{"formula": "Ti₂WMoC₄", "sg": "P2/m, #10", "xc": "DFT-PBEsol", "bulk modulus K [GPa]": 323}
{"formula": "Ca₆S₅", "sg": "C2/m, #12", "xc": "PET-MAD-S 1.6+D3(BJ) (machine-learned potential)", "bulk modulus K [GPa]": 53}
{"formula": "Ti2VC2Si", "sg": "P-6m2", "xc": "DFT-PBEsol", "bulk modulus K [GPa]": 212}
{"formula": "Ru2CuAl3", "sg": "P4/mmm", "xc": "PET-OMat-S (machine-learned potential)", "bulk modulus K [GPa]": 161}
{"formula": "PdCuGa₄", "sg": "P4/mmm, #123", "xc": "DFT-PBEsol", "bulk modulus K [GPa]": 101}
{"formula": "TaIr₇", "sg": "Fm-3m, #225", "xc": "HSEsol", "bulk modulus K [GPa]": 398}
{"formula": "Sn₂PtTe₆", "sg": "P-3m1, #164", "xc": "rev-vdW-DF2", "bulk modulus K [GPa]": 44}
{"formula": "MgIrPtZn", "sg": "F-43m", "xc": "DFT-PBEsol", "bulk modulus K [GPa]": 182}
{"formula": "HfNb2C2N", "sg": "P3m1", "xc": "DFT-PBEsol", "bulk modulus K [GPa]": 295}
{"formula": "YNbS4", "sg": "C2/c", "xc": "MACE-MPA-0 (machine-learned potential)", "bulk modulus K [GPa]": 57}
{"formula": "NbAu₃", "sg": "P4/mmm, #123", "xc": "DFT-HSE06", "bulk modulus K [GPa]": 165}
{"formula": "Zr₃W₂AlC₂", "sg": "P3m1, #156", "xc": "SevenNet-0 (machine-learned potential)", "bulk modulus K [GPa]": 163}
{"formula": "GeSn3O8", "sg": "C2/m", "xc": "DFT-r2SCAN", "bulk modulus K [GPa]": 216}
{"formula": "Tl₂Se₅", "sg": "I4/m, #87", "xc": "DFT-PBEsol", "bulk modulus K [GPa]": 20}
{"formula": "Mn₂CoIn", "sg": "P4mm, #99", "xc": "MACE-MPA-0 (machine-learned potential)", "bulk modulus K [GPa]": 82}
{"formula": "Ag₂ZrP₂", "sg": "P-3m1, #164", "xc": "DFT-HSE06", "bulk modulus K [GPa]": 106}
{"formula": "Y₂RuNi₃", "sg": "R-3m, #166", "xc": "DFT-PBEsol", "bulk modulus K [GPa]": 146}
{"formula": "Rh₂CuAl₄", "sg": "P4/mmm, #123", "xc": "PET-MAD-S 1.6 (machine-learned potential)", "bulk modulus K [GPa]": 139}
{"formula": "YAlCO", "sg": "R-3m, #166", "xc": "DFT-PBEsol", "bulk modulus K [GPa]": 162}
{"formula": "CdCaTe₂", "sg": "P4/mmm, #123", "xc": "DFT-PBEsol", "bulk modulus K [GPa]": 46}
{"formula": "HfInSe", "sg": "P4/nmm", "xc": "DFT-PBEsol", "bulk modulus K [GPa]": 106}
{"formula": "Pt₂AgIn", "sg": "P4/mmm, #123", "xc": "DFT (LDA)", "bulk modulus K [GPa]": 207}
{"formula": "Sc₆SbAs₂Se₃", "sg": "C2/m, #12", "xc": "PET-OMat-S (machine-learned potential)", "bulk modulus K [GPa]": 78}
{"formula": "Ti3TaO", "sg": "Pm-3m", "xc": "N12", "bulk modulus K [GPa]": 178}
{"formula": "dimolybdenum boride", "sg": "P-31m, #162", "xc": "PET-MAD-S 1.6 (machine-learned potential)", "bulk modulus K [GPa]": 251, "observed": "Mo2B (I4/mcm): bulk modulus 310 GPa (powder, XRD in a diamond anvil cell to 40 GPa)"}
{"formula": "YZn2Al", "sg": "Amm2", "xc": "DFT-PBEsol", "bulk modulus K [GPa]": 83}
{"formula": "Zr₄C₃N", "sg": "P4/mmm, #123", "xc": "PET-MAD-S 1.6 (machine-learned potential)", "bulk modulus K [GPa]": 213}
{"formula": "K₂ScInCl₆", "sg": "R-3, #148", "xc": "MACE-MPA-0 (machine-learned potential)", "bulk modulus K [GPa]": 15}
{"formula": "LuHfN", "sg": "P-6m2, #187", "xc": "DFT-PBEsol", "bulk modulus K [GPa]": 131}
{"formula": "TiCu2Al", "sg": "P63/mmc", "xc": "SevenNet-0 (machine-learned potential)", "bulk modulus K [GPa]": 122}
{"formula": "Cd₅ZnTe₃SSe₂", "sg": "Cm, #8", "xc": "DFT-PBEsol", "bulk modulus K [GPa]": 48}
{"formula": "BaCaAg4S4", "sg": "C2/m", "xc": "DFT-PBEsol", "bulk modulus K [GPa]": 65}